Simulation summary

Cr2F5 (Imma); r2SCAN+U (remark: the magnetic order is undecided); maximum on-site magnetic moment: 3.02 μ_B; magnetization: 0.00 T; magnetic energy difference ΔE = E_other − E_FM (lowest-energy other order): -1.4 meV per magnetic atom [observed: Cr2F5 (C2/c): ordered moment = 2.66 μB (for Cr, 2 K, neutron powder diffraction)]
Ba2CrRuO6 (P-3m1); r2SCAN meta-GGA; maximum on-site magnetic moment: 2.16 μ_B; magnetization: 0.00 T; magnetic energy difference ΔE = E_other − E_FM (lowest-energy other order): -301 meV per magnetic atom